{"compound": "ScIrCoB2", "space_group": "I-4m2", "method": "DFT (LDA)", "theoretical band-gap energy [eV]": 0.00}
{"compound": "Ti2ZrHfS4Se4", "space_group": "C2/m, No. 12", "system": "at 3 gigapascals", "method": "HSE06+D3(BJ)", "theoretical band-gap energy [eV]": 0.00}
{"compound": "Al2InP3", "space_group": "C2/m, No. 12", "system": "at 0.5 gigapascals", "method": "DFT-r2SCAN", "theoretical band-gap energy [eV]": 0.79}
{"compound": "PdFeTi2Sb2", "space_group": "I-42d, No. 122", "system": "at 10 gigapascals", "method": "DFT-PBEsol", "theoretical band-gap energy [eV]": 0.83}
{"compound": "wurtzite cadmium telluride", "space_group": "P63mc, No. 186", "system": "biaxially strained by -0.8% in the (10-10) plane", "method": "B3LYP", "theoretical band-gap energy [eV]": 1.68, "expt.": "CdTe (wurtzite, P63mc): band gap 1.53 eV (nanostructure, micro-photoluminescence)"}
{"compound": "gallium dibromide (GaBr2)", "space_group": "C2/m, No. 12", "system": "at 6 gigapascals", "method": "evGW0@PBEsol", "theoretical band-gap energy [eV]": 4.24}
{"compound": "Co2GdGe2", "space_group": "I4/mmm, No. 139", "method": "PBEsol+U+SOC", "theoretical band-gap energy [eV]": 0.00}
{"compound": "PtRh3Ca2", "space_group": "R-3m, No. 166", "system": "at 2.5 gigapascals", "method": "DFT (LDA)", "theoretical band-gap energy [eV]": 0.00}
{"compound": "lead-tin yellow type I (Pb2SnO4)", "space_group": "I4/mmm, No. 139", "system": "keeping the Ba2SnO4 lattice", "method": "DD-RSH-CAM", "theoretical band-gap energy [eV]": 3.50}
{"compound": "Y2Si2O7", "space_group": "Fd-3m", "method": "HSE12s", "theoretical band-gap energy [eV]": 7.05}
{"compound": "KSeO4", "space_group": "P-1, No. 2", "system": "uniaxial ε_[100] = +2.25%, ε⊥ = 0", "method": "DFT-HSE06", "theoretical band-gap energy [eV]": 5.68}
{"compound": "tin (Sn)", "space_group": "R-3m, No. 166", "method": "DFT-HSE06", "theoretical band-gap energy [eV]": 0.00, "expt.": "Sn (α (gray tin), Fd-3m): band gap 0.0 eV (zero-gap)"}